compound; space group; system; method; remark; volume [A^3/atom]; measured
SrCaTiSnO6; No. 47; -; LDA+U; -; 12.3; -
Zr2InS3; P-3m1; at 0.5 GPa; DFT (LDA); -; 20.0; -
WTaAg2; Imm2; at 3 GPa; SevenNet-0 (machine-learned potential); doubtful: it relaxed to a cell whose proportions differ from the given one's by over 8%; 16.8; -
SrAl2GeO6; No. 123; 2 GPa; DFT-PBEsol; -; 10.3; -
Cu2Al3; No. 71; uniaxial strain ε = +1.6% along [100]; EAM (force field); -; 13.3; -
NbTi2W3N6; No. 156; -; DFT-r2SCAN; -; 10.1; -
wurtzite InAs; P63mc; -; GFN1-xTB (tight binding); -; 28.1; InAs (F-43m): volume = 27.79 Å³/atom (diffraction)
InVCSn; No. 156; 0.5 GPa; MACE-MPA-0 (machine-learned potential); -; 19.6; -
2H-CuGaO2; No. 194; -; DFT (LDA); -; 10.7; CuGaO2 (R-3m): volume = 11.32 Å³/atom (diffraction)
rhombohedral Sb; No. 166; (0001) plane strained biaxially by -2%; DFT-PBE; -; 31.4; unstrained Sb (R-3m): volume = 29.99 Å³/atom (78 K, diffraction)
Ta6C2N; P312; +0.75% biaxial strain in the (0001) plane; DFT-PBE; -; 13.9; -
Sr2ZrTiO6; P4mm; -; rigid-ion Morse (force field); doubtful; 13.3; -
FeCoSeTe; No. 25; (001) plane strained biaxially by -1.5%; rev-vdW-DF2; -; 19.2; -
ordered Mg0.5Zn0.5Se; No. 160; -; LAK; -; 25.2; -
hexagonal close-packed Ta; -; -; DFT-PBE; -; 18.7; Ta (P-421m): volume = 18.44 Å³/atom (295 K, diffraction)
PtNi3SiGe3; No. 6; -; MACE-MPA-0 (machine-learned potential); -; 14.1; -
Co2AgCu; No. 8; -; MACE-MPA-0 (machine-learned potential); -; 13.1; -
Fe3Co2Ni; No. 164; -; SevenNet-0 (machine-learned potential); -; 11.6; -
ordered Si0.5Ge0.5; No. 194; -; GFN1-xTB (tight binding); -; 18.6; -
Hf2ZrTiO8; I-42m; +2% biaxial strain in the (001) plane; MACE-MPA-0 (machine-learned potential); -; 11.5; -
HfRhGe; P-62m; at 8 GPa; PET-OMat-S (machine-learned potential); -; 15.9; -
CuInW2O8; No. 3; uniaxial strain ε = +1% along [001]; DFT-PBE; -; 12.1; unstrained CuInW2O8 (C2/c): volume = 11.68 Å³/atom (diffraction)
NbMnP; No. 62; uniaxial strain ε = -3% along [010]; MACE-MPA-0 (machine-learned potential); -; 13.1; -
chalcopyrite MgSnAs2; -; -; WC; -; 28.1; -